crystal	symmetry	system	experiment	method	calculated max. energy gap near E_F [eV]	calculated gap between the highest occupied and lowest unoccupied levels [eV]	net spin magnetisation per cell [Bohr magnetons]	largest atomic spin magnetic moment [Bohr magnetons]
CaF2	Fm-3m	Cu substituting for Ca, 1 in 8	undoped CaF2 (Fm-3m): optical gap = 11.2 eV (VUV reflectance)	HSE06	4.986	4.986	1	0.850